DFT results

Experiment gives AlAs (F-43m) a band gap of 2.2 eV (zinc blende, 300 K).
Task: estimate the LDA result for zincblende aluminum arsenide.
Answer: calculated band gap 1.4 eV

As measured, Si (4-layer polytype, P63/mmc) at ambient pressure has a band gap of 1.2 eV (optical transmission).
Task: estimate the HSE06@PBE result for hexagonal diamond Si [P63/mmc] (at 8 GPa).
Answer: calculated band gap 0.8 eV

Task: estimate the PBE0@PBE result for B₂PSb [No. 160] (uniaxial [0001] strain of +3%, laterally clamped).
Answer: calculated band gap 1.4 eV

Task: estimate the RPBE result for RuCuAl₄ [No. 97].
Answer: calculated band gap 0.0 eV

Task: estimate the PBEsol result for 3R-copper indium oxide (at 6 GPa).
Answer: calculated band gap 0.5 eV

Q: What does PBE give for Ge₃Si [No. 115]?
A: The calculated band gap is 0.3 eV.

Measurements on unstrained NaBr (NaCl structure, Fm-3m) find a band gap of 7.5 eV.
Q: What does HSE06 give for NaCl-type sodium bromide (biaxially strained by -1.5% in the (110) plane, cell otherwise fixed)?
A: The calculated band gap is 5.3 eV.

Measurements on SrS (face-centred cubic, Fm-3m) at ambient pressure find a band gap of 4.3 eV.
Task: estimate the revPBE result for B1 strontium sulfide (at 2 GPa).
Answer: calculated band gap 2.5 eV

Measurements on AlN (F-43m) find a band gap of 5.4 eV (zincblende, indirect).
Task: estimate the HSE06 result for AlN [F-43m].
Answer: calculated band gap 4.6 eV

Measurements on unstrained CdSe (zincblende, F-43m) find a band gap of 1.7 eV (300 K).
Q: What does PBEsol give for zinc-blende CdSe [F-43m] (+0.8% biaxial strain in the (111) plane)?
A: The calculated band gap is 0.4 eV.

Task: estimate the LDA result for YScP₂O₈ [No. 119].
Answer: calculated band gap 4.4 eV

Q: What does PBE give for 1T-lithium titanium disulfide ((112̄0)-plane biaxial strain: -0.8%)?
A: The calculated band gap is 0.0 eV.

Experimentally, ZnO (wurtzite, P63mc) at ambient pressure has a band gap of 3.35 eV (300 K, direct).
Task: estimate the B3LYP result for wurtzite zinc oxide [No. 186] (at 4 GPa).
Answer: calculated band gap 3.0 eV

Task: estimate the PBEsol+SOC result for Ti₂MoRu [No. 123].
Answer: calculated band gap 0.0 eV

Task: estimate the HSE06@PBE result for T2-MgAl2C2 [P-3m1] (-3% uniaxial strain along [11-20], other dimensions held).
Answer: calculated band gap 2.5 eV

When ZnTe (F-43m) is measured, the band gap is 2.3 eV (300 K).
Q: What does PBE give for ZnTe (zinc telluride) [No. 216]?
A: The calculated band gap is 1.3 eV.

When KI (rocksalt, Fm-3m) at ambient pressure is measured, the band gap is 6.3 eV (80 K, direct, Γ15(3/2)-Γ1 interband threshold, optical absorption).
Q: What does HSE06@PBE give for rocksalt potassium iodide (at 3 GPa)?
A: The calculated band gap is 5.4 eV.

Q: What does PBE0@PBE give for normal spinel magnesium aluminate (biaxially strained by -4.5% in the (001) plane, cell otherwise fixed)?
A: The calculated band gap is 8.7 eV.

Task: estimate the MS2 result for L10 PtZn.
Answer: calculated band gap 0.0 eV

In experiments on PtAl2 (Fm-3m) at ambient pressure, the band gap is 0 eV (a metal, no gap).
Task: estimate the r2SCAN result for fluorite-type PtAl2 [Fm-3m] (at 1.5 GPa).
Answer: calculated band gap 0.0 eV

Q: What does PBE give for W₂PdB₂ [No. 71] (at the lattice parameters of W₂CoB₂)?
A: The calculated band gap is 0.0 eV.

Experimentally, In (I4/mmm) at ambient pressure has a band gap of 0 eV (a metal, no gap).
Task: estimate the AM05 result for body-centered tetragonal indium (at 1.5 GPa).
Answer: calculated band gap 0.0 eV

Task: estimate the HSE06@PBE result for double perovskite barium magnesium tungstate.
Answer: calculated band gap 4.7 eV

Task: estimate the LDA result for B19 TiPt [Pmma] (on the lattice of MoPt).
Answer: calculated band gap 0.0 eV